Ti3Al (space group P63/mmc) / DFT (PBEsol) / volume 16.1 Å³ per atom; vs lab value: volume 16.72 Å³/atom (300 K, diffraction)